DFT results

According to r²SCAN+D3(BJ), InRbSbH [#156] has a calculated bandgap energy of 1.08 eV.
According to r2SCAN meta-GGA, Ge3S2Se [Immm] has a volume per atom of 20.5 Å³/atom.
According to HSE06 hybrid DFT, ScYRb$_2$Se$_4$ [#10] (uniaxial [001] strain of +2.4%) has a calculated smallest valence-to-conduction band gap at the same k-point of 2.497 eV.
According to DFT (PBEsol), AlAuTa$_2$ [#123] has an elastic Debye temperature θ$_D$ of 302.1 K.
At the r2SCAN meta-GGA level, Fe3Si [Fm-3m] (-2.4% uniaxial strain along [001], other dimensions held) shows an electronic DOS in a window of about ±0.2 eV centered on the Fermi energy of 0.700 states/eV per atom, a mean magnitude of the group velocity on the Fermi surface of 4.129 10⁵ m/s, a spin polarisation in the vicinity of the Fermi level of -38.53 %, a highest spin magnetic moment among all atomic sites of 2.640 μB and a σ (uniaxial, tension positive) of -5.401 GPa. In the lab, unstrained Fe3Si (Fm-3m) shows an ordered moment of 1.2 μB (for Fe).
At the r2SCAN meta-GGA level, NbCsNa$_2$O$_4$ [#121] shows a volume per atom of 17.9 Å³/atom.
According to HSE06 hybrid DFT, Ti$_2$WC$_3$ [#38] has an electronic DOS in a window of about ±0.2 eV centered on the Fermi energy of 0.367 states/eV per atom.
According to r2SCAN meta-GGA, Mg2ZnCdS4 [I-4] has an orientationally averaged effective hole mass (harmonic average) of 0.577 m0.